{"formula": "caesium cadmium bromide", "sg": "No. 221", "case": "on the lattice of CsPbBr3", "xc": "DFT (PBEsol)", "bulk modulus K [GPa]": 9}
{"formula": "hexagonal close-packed strontium", "xc": "AM05", "bulk modulus K [GPa]": 12, "experimental value": "Sr (Fm-3m): bulk modulus = 12 GPa"}